First-principles data

MACE-MPA-0+D3(BJ) (machine-learned potential) predicts that the (110) face of Lu₂Si₂O₇ (lutetium disilicate) (#12) (10.6-Å-thick slab) has a surface formation energy of 1.31 J/m².
GGA-PBE gives ScInN₂(110) (#123) (9.1-Å-thick slab) an EA of 3.66 eV.
PET-MAD-S 1.6 (machine-learned potential) gives InAl₂P₃ (#44) an E_f of -0.61 eV per atom.
GGA-PBE gives rock-salt scandium monoantimonide(001) (17.7-Å-thick slab) a work function φ of 4.33 eV.
LDA gives a sheet of 2H-WS2 (P63/mmc) (3 layers) an ionization energy of 5.36 eV. Experimentally, WS2 (R3m) has an ionisation energy of 5.74 eV (film, 1 layer).
HSEsol predicts that HgZn₇S₆Te₂ (#156) has a computed largest gap near EF of 0.908 eV and a computed E_LUMO − E_HOMO of 0.908 eV.
SevenNet-l3i5+D3(BJ) (machine-learned potential) predicts that In substituting for Cd in Cu2CdSiSe4 (I-4) (1 in 4) has a substitution energy of 0.18 eV.
GGA-PBE gives a neutral W-on-Mo antisite in WMo (Imma) (36-atom cell) a DOS within ~0.4 eV of EF of 0.560 states/eV per atom.
GGA-PBEsol predicts that β-trilithium vanadate has a lattice parameter along the a axis of 6.295 Å, a lattice parameter b of 5.423 Å and a lattice parameter c of 4.922 Å. Experimentally, it has a = 6.326, b = 5.446, c = 4.947 Å (diffraction, on the paper's own axes).
GGA-PBE predicts that hcp Gd (P63/mmc) has a net spin moment of 7.68 μ_B/atom. As measured, it has a saturation moment per atom of 7.35 μB (hexagonal).
PET-MAD-S 1.6 (machine-learned potential) gives Sc₂AlGaN₄ (#8) a bulk elastic modulus of 209 GPa.
GGA-PBEsol gives cubic tin(IV) oxide(001) (#205) (10.2-Å-thick slab) a mean NN distance of 2.033 Å, a vertical distance between the film's topmost and bottommost nuclei of 9.397 Å and a separation of the closest pair of atoms of 1.973 Å.
GGA-PBE gives AgCu₂Sn(001) (#63) (11.0-Å-thick slab) a DOS within ~0.2 eV of EF of 0.348 states/eV per atom.
MACE-MPA-0 (machine-learned potential) gives Ge₂SiN₄ (#6) an E_f of -0.46 eV per atom.
GGA-PBEsol predicts that a neutral vacant oxygen site (Vac(O)) (4-fold site) in LaTaO₄ (lanthanum orthotantalate) (#15) (supercell size: 24 atoms) has a maximum host-atom displacement Δr_max of 0.120 Å.
WC predicts that InLiO (#123) has a computed E_gap of 0.00 eV.
GGA-PBEsol predicts that β-Cu2HgI4 (I-42m) has a volume per atom of 31.6 Å³/atom. When it is measured, the volume is 32.45 Å³/atom (diffraction).
HSE06@PBE gives an indium-on-gallium substitution (In(Ga)) in cubic gallium mononitride (1/16 substitution) a computed largest gap near EF of 2.525 eV and a computed E_LUMO − E_HOMO of 2.525 eV. Experimentally, undoped GaN (zincblende, F-43m) has a band gap of 3.3 eV (low temperature).
GGA-PBEsol gives RuNiSi₂(110) (#123) (6.2-Å-thick slab) a work function φ of 4.80 eV.
GGA-PBE gives a free-standing 2D crystal of TiPt₂S₂Se₄ an average electron effective mass of 0.81 mₑ.
LDA predicts that an indium-on-silicon substitution (In(Si)) (next to 4 Co) in CoNiSi₄ (#129) (1/32 substitution) has a substitution energy of 1.87 eV.
GGA-PBEsol gives the (10-10) surface of NiAs-type NiTe (P63/mmc) (6.9 Å film) a DOS within ~0.2 eV of EF of 0.542 states/eV per atom.
GGA-PBEsol predicts that CsAg₃S₂(100) (#12) (7.3-Å-thick slab) has an EA of 3.18 eV.
GGA-PBEsol predicts that a free-standing 2D crystal of W₂Mo₂TeSe₇ has a mixing energy relative to isostructural WMoTe₄ and WMoSe₄ sheets of -6.845 meV/atom.
rev-vdW-DF2 predicts that a free-standing 2D crystal of MoSeTe (#164) (thickness 1 layer) (remark: doubtful) has an average electron effective mass of 0.64 mₑ.
GGA-PBEsol predicts that neutral silver on the magnesium site (Ag(Mg)) in MgAg₂ (#63) (supercell size: 36 atoms) has an average outward displacement of the defect's nearest neighbors of -0.012 Å and a maximum host-atom displacement Δr_max of 0.080 Å.
HSE06@PBE gives the (100) face of stishovite (silicon(IV) oxide) (8.4-Å-thick slab) a computed E_gap of 6.74 eV. As measured, bulk SiO2 (P42/mnm) has an optical gap of 8.75 eV (single crystal, 290 K, optical absorption threshold).
GGA-PBE gives a cadmium-on-aluminum substitution (Cd(Al)) in Cu₂GaAlS₄ (#82) (1/4 substitution) a lattice parameter along the a axis of 5.366 Å, a lattice parameter c of 10.76 Å, a mean dopant-site bond length (CN = 4) of 2.507 Å and a change in cell volume per atom of 1.989 %.
RPBE predicts that SiGe(010) (#44) (slab thickness 19.4 Å, H-passivated) has an EA of 3.84 eV.
WC gives neutral zinc on the magnesium site (Zn(Mg)) in MgZnO₂ (#156) (36-atom supercell at -1.5% equibiaxial strain parallel to (0001), pure elements as reservoirs) (remark: doubtful: it includes the strain energy of another functional's geometry) a formation energy E_f of 2.37 eV.
LDA gives In₄NAs₃(112̄0) (#160) (10.2-Å-thick slab) an EA of 4.78 eV.
LDA predicts that a neutral vacant tellurium site (Vac(Te)) in Bi₂Te₂Se (#166) (pure-element reservoirs, 35-atom supercell) (remark: doubtful: it includes the strain energy of another functional's geometry) has a formation energy E_f of 1.69 eV.